First-principles data

ZrSnS2Se2 [Pm], isolated sheet, 1L nanosheet by DFT-LDA (remark: doubtful) => workfunction 6.3 eV
3R-tantalum disulfide [R3m], isolated sheet, 4L by PBE+D3(BJ) => workfunction 6.0 eV [experiment: TaS2 (P63/mmc): work function 5.6 eV]
AuCu2Sn [Ama2], (100) surface, 4.4 Å film by PW91 => workfunction 4.5 eV
palladium nickel silicide PdNiSi2 [Pmc21], (010)-oriented surface, 17.5-Å-thick slab by DFT (PBEsol) => workfunction 4.4 eV
NiRu [R-3m], (11-20) surface, 3.9 Å film by DFT (PBE) => workfunction 4.5 eV
L12-ordered Fe3Pt(111), 4.3-Å-thick slab by DFT (PBE) => workfunction 4.8 eV
tungsten molybdenum silicide W2MoSi6 [C222], (001)-oriented surface, 19.8-Å-thick slab by DFT-LDA => workfunction 4.5 eV
In2PAs, (11-20) thin film, t_film ≈ 10 Å, surface ∥ parent {110}_cubic by RPBE => workfunction 4.3 eV
vanadium dioxide, (001) thin film, ca. 7 Å thick by DFT-LDA => workfunction 5.2 eV
intermetallic CoFe(100) [Cmmm], 4.2-Å-thick slab by DFT (PBEsol) => workfunction 4.1 eV
Nb3TiO8 [Cmmm], (010) surface, 10.4 Å film by PW91 => workfunction 4.1 eV
TaNbC2 [P-6m2], (11-20) surface, 7.5 Å film by DFT-LDA => workfunction 4.1 eV